Calculated properties

compound	symmetry	case	functional	remark	result	experimental value
γ-GaSe	R3m	(0001) surface	HSE06, with the vacuum from r2SCAN+rVV10	-	ionization energy (HSE06) 5.33 eV; HSE06 electron affinity of the most stable surface 3.60 eV	GaSe (P-6m2): ionisation energy 5.4 eV (ultraviolet photoemission in ultrahigh vacuum); GaSe (phase not stated): electron affinity 3.35 eV
LaPa3As4	Pm-3m, cubic	-	DFT-r2SCAN	-	theoretical energy gap 0.00 eV	-
TbNiGe(101) surface	Pnma, orthorhombic	NSP calculation	DFT-r2SCAN	-	specific surface energy 1.15 J m-2	-
ThRe2SiC	Cmcm, orthorhombic	-	DFT-r2SCAN	-	volume 16.2 Å³ per atom	-
SrLu2O4	Pnma	-	DFT-r2SCAN	-	net magnetic moment μ 0.00 μB/atom	-
Ti5NiSb2	I4/mcm, tetragonal	-	DFT-r2SCAN	-	maximum atomic magnetic moment μ_max 0.42 μ_B; J_s 0.21 T; modulus of the electron spin polarization P(E_F) 30 %; ferromagnetic stabilization energy relative to the lowest competing magnetic order 5 meV per magnetic atom	-
SrPtAl	Pnma, orthorhombic	-	DFT-r2SCAN	-	mass density 7.54 g cm⁻³; crystal binding energy relative to isolated atoms 4.58 eV atom⁻¹; DOS(E_F) 0.48 per eV per atom	-
ZnInGaS4	I-4	-	DFT-HSE06	-	theoretical E_g (direct) 3.02 eV	-
SrPrAl4	F-43m, cubic	-	BEEF-vdW	-	formation enthalpy -0.36 eV atom⁻¹	-
AlN: AlN with 1 C and 2 O added, and 2 N removed, structure 3be511	-	-	our DFT code (PBEsol)	-	energy change from the start -0.06 eV	-
PtSeS	P3m1, trigonal	-	r2SCAN+D4	-	theoretical ΔE (lowest direct gap − fundamental gap, free-standing 1L) 0.12 eV; IP of the freestanding monolayer 6.27 eV; vacuum-level shift from one side of a freestanding layer to the other 0.74 eV; theoretical band gap increase from bulk to freestanding monolayer 1.41 eV; total magnetic moment per area of an isolated single layer 0 μB per nm²	-
Si: silicon with 1 Ge and 1 P added, and 3 Si removed, in charge state −2, structure a27302	-	-	our DFT code (PBEsol)	-	energy change from the start -0.28 eV	-
LiThSnSb	P4/nmm, tetragonal	-	r2SCAN+rVV10	-	mass density 7.80 g cm⁻³; decomposition energy (negative if stable) -27 meV/atom; crystal binding energy relative to isolated atoms 4.35 eV atom⁻¹; DOS(E_F) 0.15 per eV per atom	-
Li2HfBr6	R-3, rhombohedral	-	r2SCAN+rVV10	-	net magnetic moment μ 0.00 μB/atom	-
GeO2 doped to 10^15.6 cm⁻³ with aluminum, grown at 1000 °C in 10^0 bar of hydrogen with the anion chemical potential a fraction 1 of the way from the anion-poor to the anion-rich limit, and subsequently annealed at 1000 °C	-	-	VASP (PBEsol with hybrid band edges)	hydrogen from H2 or its compound with the anion, whichever gives it the lower chemical potential	acceptor ionization energy 0.313 eV	-
NbMoAs2S4(001) surface	P2/m, monoclinic	-	DFT-r2SCAN	-	workfunction 6.24 eV	-